Calculated properties

γ''-FeN
functional: DFT-PBEsol
bulk modulus K: 302 GPa
lab value: FeN (P63/mmc): bulk modulus = 198 GPa (synchrotron powder XRD in a diamond anvil cell)